DFT results

compound, space group, case, expt., theory, remark, result
Sc2NiAl, "Pmm2, #25", -, -, PET-OMat-S (machine-learned potential), -, lowest optical phonon at the zone centre (negative if imaginary) 52.58 cm⁻¹
YTiGe, "P4/nmm, #129", -, -, HISS, without LO-TO splitting, highest zone-center phonon frequency 272 cm⁻¹
Mg2CaBN3, "P6_3/mmc, #194", -1% biaxial strain in the (0001) plane, -, HSE06, -, computed band gap 0.87 eV
YScV2O8, "I-4, #82", +1.5% biaxial strain in the (001) plane, -, r2SCAN, -, lattice constant a 5.016 Å; lattice constant c 10.76 Å; density 4.461 g/cm³; mean distance to the nearest neighbour 1.826 Å; shortest distance from Sc to its first shell of neighbours 2.272 Å; longest distance from Sc to its first shell of neighbours 2.276 Å
CaCdHgF6, Imm2, on the lattice of SrCaHgF6, -, r2SCAN, without LO-TO splitting, highest zone-center phonon frequency 343 cm⁻¹
Ti3WAl4, "C2/m, #12", -, -, PBEsol, -, elastic Debye temperature 444.6 K
TaPd2P2, "P-3m1, #164", -, -, PET-OMat-S (machine-learned potential), -, elastic constant C44 67.32 GPa; Poisson's ratio (Hill average) 0.358; longitudinal speed of sound in a polycrystal 4.988 km/s; transverse speed of sound in a polycrystal 2.345 km/s; elastic Debye temperature 312.6 K
half-Heusler HfCoBi, F-43m, -, -, HLE16, -, birefringence (extraordinary less ordinary index) 0.000
BaPdAlSi2, I4mm, -, -, r2SCAN, -, formation energy -0.49 eV per atom
rhombohedral bismuth(III) telluride, -, at 3 GPa, "Bi2Te3 (tetradymite, R-3m) at ambient pressure: highest zone-centre phonon 134 cm⁻¹ (Raman spectroscopy)", rVV10, without LO-TO splitting, highest zone-center phonon frequency 141 cm⁻¹
aluminum trichloride (AlCl3), "R-3, #148", at 3 GPa, AlCl3 (C2/m) at ambient pressure: volume 22.09 Å³/atom (diffraction), LDA, -, volume 19.0 Å³ per atom
ordered In0.8Al0.2Sb, "I-4m2, #119", +1.5% shear strain between [110] and [001], -, PBEsol, -, energy relative to the unstrained cell 0.632 meV/atom; shear stress 0.409 GPa
LaNbS4, "C2/c, #15", -, -, MS2, doubtful: it includes the strain energy of another functional's geometry, formation energy -1.50 eV per atom
Sc3In2GaN6, "P-3m1, #164", -, -, PBEsol, doubtful, hole mass (harmonic mean over directions) 0.618 m_e
CoNiCu4, P2/m, -, -, HSE06, -, net magnetic moment 0.52 μB per atom
ordered Mg0.125Zn0.875S0.125Se0.875, "P3m1, #156", -, -, r2SCAN, without LO-TO splitting, highest zone-center phonon frequency 340 cm⁻¹